{"compound": "cubic PtCuIn intermetallic", "space_group": "F-43m", "method": "DFT (PBEsol)", "volumetric mass density [g cm⁻³]": 11.96, "average nearest-neighbor distance ⟨d_NN⟩ [Å]": 2.563, "lattice constant a [Å]": 5.920, "mean distance between the indium site and the 4 closest atoms [Å]": 2.563}
{"compound": "monoclinic SiSn", "space_group": "Cm", "method": "GFN1-xTB (tight binding)", "V/N [Å^3/atom]": 27}
{"compound": "rhombohedral Mg2Zn3S5 (magnesium zinc sulfide)", "space_group": "R3m", "system": "biaxial ε_∥ = +3%, (0001) plane", "method": "mBJ", "computed energy band gap [eV]": 3.7}
{"compound": "CuPt-ordered GaInAs2", "system": "biaxial ε_∥ = -1.5%, (0001) plane", "method": "PET-OMAD-S (machine-learned potential)", "V/N [Å^3/atom]": 25}
{"compound": "MnIrB2P2", "space_group": "P1", "system": "at 4 GPa", "method": "DFT (PBEsol)", "remark": "doubtful: the cells may differ in a second way, such as a distortion that only some of them made, so their differences needn't come from the stated change", "V/N [Å^3/atom]": 11}
{"compound": "Heusler Co2FeGe", "method": "MACE-MPA-0 (machine-learned potential)", "formation energy per atom [eV per atom]": -0.2, "experiment": "formation enthalpy = -46 kJ/mol (give or take 0.022, at 298 K, by direct synthesis calorimetry)"}
{"compound": "trigonal HfMoN2 (hafnium molybdenum nitride)", "space_group": "P3m1", "method": "MACE-MPA-0 (machine-learned potential)", "minimum optical phonon frequency ω_min at the Γ point (imaginary modes negative) [cm-1]": 78.00}
{"compound": "monoclinic Ge6SeTe5", "space_group": "Cm", "system": "biaxial ε_∥ = +1%, (001) plane", "method": "HSE06@PBE", "computed energy band gap [eV]": 0.7}
{"compound": "rhombohedral Hg4CdSeTe4", "space_group": "R-3m", "method": "DFT-LDA", "V/N [Å^3/atom]": 26}
{"compound": "TaW", "space_group": "Cmmm", "method": "DFT (PBEsol)", "lattice constant a [Å]": 3.206, "lattice constant b [Å]": 4.565, "c-axis length [Å]": 4.516, "volumetric mass density [g cm⁻³]": 18.33, "average nearest-neighbor distance ⟨d_NN⟩ [Å]": 2.769, "shortest W–neighbor distance in the first coordination shell [Å]": 2.769}
{"compound": "trigonal Cd2PbS2Se", "space_group": "P3m1", "method": "DFT (PBE)", "remark": "doubtful", "orientationally averaged effective hole mass (harmonic average) [m_0]": 1.306}
{"compound": "Sn3S2Se4", "system": "freestanding sheet, +0.8% equibiaxial in-plane strain", "method": "DFT (PBEsol)", "orientationally averaged effective hole mass (harmonic average) [m_0]": 0.403, "E(ε) − E(0) [meV atom⁻¹]": 1.109, "mean in-plane stress (σ_xx + σ_yy)/2 (negative in compression) [N/m]": 0.652}
{"compound": "tetragonal In5P4Sb", "space_group": "I-4m2", "system": "ε_[100] = -1%, uniaxial", "method": "GFN1-xTB (tight binding)", "V/N [Å^3/atom]": 28}
{"compound": "Pb2TiSnO6", "space_group": "P4mm", "system": "+2% biaxial strain in the (001) plane", "method": "LDA+U", "computed smallest direct gap [eV]": 2.107}
{"compound": "trigonal Cd3SeTe2", "space_group": "P3m1", "system": "P3m1 ordering, 17% unlike pairs", "method": "r2SCAN meta-GGA", "remark": "doubtful: it includes the strain energy of another functional's geometry", "formation energy per atom [eV per atom]": -0.6}
{"compound": "trigonal TlAuSnF6 (thallium gold tin fluoride)", "space_group": "P3m1", "method": "AM05", "V/N [Å^3/atom]": 16}
{"compound": "monoclinic Mg2GeSiN4", "space_group": "Pc", "system": "+1.6% [100] uniaxial strain, lateral dimensions fixed", "method": "DFT (PBEsol)", "average nearest-neighbor distance ⟨d_NN⟩ [Å]": 1.867, "shortest N–neighbor distance in the first coordination shell [Å]": 1.756, "longest center-to-vertex distance in the N coordination polyhedron [Å]": 2.127}
{"compound": "Hg2TeS", "space_group": "Ima2", "method": "optB88-vdW", "DOS near E_F (about ±0.2 eV) [states/eV per atom]": 0.396}
{"compound": "monoclinic CoCuTe3 (cobalt copper telluride)", "space_group": "C2/m", "method": "rev-vdW-DF2", "shortest Co–neighbor distance in the first coordination shell [Å]": 2.351, "longest center-to-vertex distance in the Co coordination polyhedron [Å]": 2.579}
{"compound": "hexagonal SbB7N8", "space_group": "P-6m2", "method": "r2SCAN meta-GGA", "DOS near E_F (about ±0.4 eV) [states/eV per atom]": 0.109}
{"compound": "monoclinic HfGe2SiO8", "space_group": "P2/m", "method": "DFT (PBEsol)", "orientationally averaged effective hole mass (harmonic average) [m_0]": 1.625}
{"compound": "CsCuCl3", "space_group": "P63/mmc", "method": "DFT (PBEsol)", "remark": "doubtful", "DOS near E_F (about ±0.2 eV) [states/eV per atom]": 0.753, "degree of spin polarisation around E_F [%]": -91.81, "maximum local spin moment [Bohr magnetons]": 0.520, "experiment": "CsCuCl3 (phase not stated): ordered moment = 0.58 μB (for Cu, 4.2 K, neutron diffraction)"}
{"compound": "ScGe2SbTe5", "space_group": "P3m1", "system": "+1% biaxial strain in the (0001) plane", "method": "DFT (PBE)", "conduction-band effective mass [m_0]": 0.27}
{"compound": "monoclinic PdPtCo2O4 (palladium platinum cobalt oxide)", "space_group": "C2/m", "system": "ε_[001] = +2%, uniaxial", "method": "DFT (PBE)", "V/N [Å^3/atom]": 11}